Computed values

* LaNbO4 [I41/a], (001) surface, 11.5 Å film: GGA-PBEsol calculated band gap 3.88 eV [measured: bulk LaNbO4 (monoclinic fergusonite, C2/c): band gap = 4.35 eV (powder, UV-vis diffuse reflectance)]
* Pd$_{2}$NiCo [Pmm2]: r²SCAN (remark: doubtful: it relaxed to a cell whose proportions differ from the given one's by over 8%) calculated band gap 0.00 eV
* ZrTiSi4 [P21/m]: r2SCAN+rVV10 calculated band gap 0.00 eV
* ordered Ga$_{0.5}$Al$_{1.5}$BAs$_{3}$ [Cm]: HSE03 calculated band gap 0.86 eV
* HfS2 [P63/mmc]: GGA-PBEsol calculated band gap 0.00 eV [measured: HfS2 (P-3m1): band gap = 1.96 eV (n-type)]
* ordered Ta$_{0.75}$Nb$_{0.25}$S$_{2}$ [P$\bar{3}$m1]: rVV10 calculated band gap 0.00 eV
* Al$_{8}$PtCoRh$_{4}$Ru$_{2}$ [I4mm]: r²SCAN calculated band gap 0.00 eV
* MoTi(010) surface [Cmmm], film 4.7 angstroms in thickness: LDA calculated band gap 0.00 eV
* ordered Sn$_{0.5}$Ge$_{0.5}$S [Pmc2$_{1}$], 2D slab, 3 monolayers: rVV10 calculated band gap 0.79 eV
* Bi$_{8}$PdPt$_{3}$ [R$\bar{3}$]: revTPSS calculated band gap 0.00 eV
* InGaN2 [P3m1], (11-20) surface, 10.1 Å film: HSE06@PBE calculated band gap 1.64 eV [measured: In0.5Ga0.5N (alloy, wurtzite, P63mc): band gap = 1.75 eV (film, 295 K, optical absorption)]
* ordered W$_{0.5}$Mo$_{0.5}$S$_{2}$ [Cm], 2D slab, 2 monolayers: HSE06 calculated band gap 1.84 eV [measured: W0.5Mo0.5S2 (alloy, P63/mmc): optical gap = 1.87 eV (1 layer, reflectance contrast at room temperature)]
* zinc-blende AlP [F-43m]: PW91+SOC calculated band gap 1.58 eV [measured: band gap = 2.42 eV (cubic)]
* ordered Hf$_{0.5}$Ti$_{0.5}$O$_{2}$ [P2/c]: PBE0 calculated band gap 5.15 eV [measured: Hf0.5Ti0.5O2 (orthorhombic, Pbcn): optical gap = 3.42 eV (nanostructure, nanocrystalline sputtered film, allowed indirect transition, optical transmission)]
* ordered W$_{0.25}$Mo$_{0.75}$Te$_{0.25}$SSe$_{0.75}$ [Pm]: HSE06@PBE calculated band gap 1.27 eV
* PdAsP [Cc]: HSE06 calculated band gap 1.17 eV [measured: PdAsP (phase not stated): band gap = 0.45 eV (ceramic, thermal gap, from data above 550 K, resistivity vs temperature)]